Computed values

r2SCAN+rVV10 gives Fe2BiSbO8 [Immm] a volume per atom of 11.5 Å³ per atom.
PET-OMat-S (machine-learned potential) gives Al2BAs3 [P3m1] (1.5 GPa) an average lattice thermal conductivity at 300 K of 30.94 W/(m·K), a basal-plane (⊥ c) lattice thermal conductivity at T = 300 K of 33.17 W/(m·K), a lattice thermal conductivity parallel to c (300 K) of 26.48 W/(m·K) and an average lattice thermal conductivity of the isotopically pure crystal at 300 K of 31.10 W/(m·K).
PET-OMat-S (machine-learned potential) gives the calcium tin telluride CaSnTe2 [P4/mmm] ((001)-plane biaxial strain: -3%) a volume per atom of 31.2 Å³ per atom.
DFT-PBEsol gives the scandium aluminum nitride ScAl5N6 [P31m] (remark: doubtful) an orientationally averaged effective hole mass (harmonic average) of 1.138 m_0.
In experiments on LiSrAs (Pnma), the volume is 23.13 Å³/atom (295 K, diffraction). DFT-PBEsol gives the lithium strontium arsenide LiSrAs [P-6m2] a volume per atom of 23.5 Å³ per atom.
SG4 predicts that the Au-Li compound AuLi [P2_13] (constrained to the AuZn lattice) has a N(E) within ~0.2 eV of E_F of 0.239 states/eV per atom.
DFT (r2SCAN) gives Sc4ZrCu [P4/mmm] a bulk resistivity at room temperature of 93.9 micro-ohm cm.
DFT (r2SCAN) gives the Cd-Sn compound CdSn [Pm-3m] (constrained to the InSn lattice) (remark: without LO-TO splitting) a highest optical phonon frequency at Γ of 63 cm⁻¹.
DFT (r2SCAN) gives the hafnium tin nitride Hf2SnN [R3m] a heat of formation of -1.09 eV atom⁻¹.
MACE-MPA-0 (machine-learned potential) gives LiPr2S3H [Immm] a lowest optical phonon frequency at Γ (imaginary shown as negative) of -258.0 cm⁻¹.
DFT (LDA) gives Sn3Si4C3 [R3m] ((0001)-plane biaxial strain: +1%) a calculated E_gap of 0.00 eV.
HISS predicts that ZrFePt2 [C2/m] has a calculated E_gap of 0.00 eV.
hybrid DFT (HSE06) gives LuZrTi2P2 [I4mm] (+1.5% biaxial strain in the (001) plane, other dimensions held) a N(E) within ~0.2 eV of E_F of 0.513 states/eV per atom, a strain energy per atom of 7.921 meV/atom and a mean biaxial stress (tension positive) of 4.667 GPa.
sX-LDA gives the cesium potassium hydride CsK4H5 [C2/m] ((001) plane strained biaxially by -1.5%, remaining dimensions unchanged) a calculated smallest direct gap of 3.273 eV.
r2SCAN+D3(BJ) gives NaBC [P63/mmc] a volume per atom of 9.4 Å³ per atom.
Experimentally, unstrained BaHgSe2 (Pmc21) has a band gap of 1.56 eV (optical diffuse reflectance spectroscopy). r2SCAN+D3(BJ)+SOC gives the barium mercury selenide BaHgSe2 [Amm2] (uniaxially strained by +2% along [100], zero transverse strain) a calculated smallest direct gap of 1.535 eV.
DFT-PBEsol predicts that In2SbP [P-4m2] has a heat of formation of -0.09 eV atom⁻¹.
hybrid DFT (HSE06) predicts that the cesium actinium lanthanum selenide Cs2AcLaSe4 [P2/m] has a heat of formation of -2.01 eV atom⁻¹.
hybrid DFT (HSE06) gives the gadolinium potassium oxide GdKO2 [R-3m] a highest spin magnetic moment among all atomic sites of 6.941 μ_B.
hybrid DFT (HSE06) predicts that InGa3P3As [R3m] has a calculated E_gap of 1.12 eV.
DFT (r2SCAN) gives CsGeTeS2 [P1] a static relative permittivity of 8.2.
hybrid DFT (HSE06) gives MgTa2S6 [Imm2] a calculated E_gap of 0.69 eV.
HSE06+D3(BJ) predicts that the vanadium sulfide VS2 [R3m] (ε_[1-100] = -3.6%, uniaxial) has a lowest optical phonon frequency at Γ (imaginary shown as negative) of 239.8 cm⁻¹.
MACE-MPA-0 (machine-learned potential) gives PdPtGeSi [Pmc21] (remark: without LO-TO splitting) a highest optical phonon frequency at Γ of 331 cm⁻¹.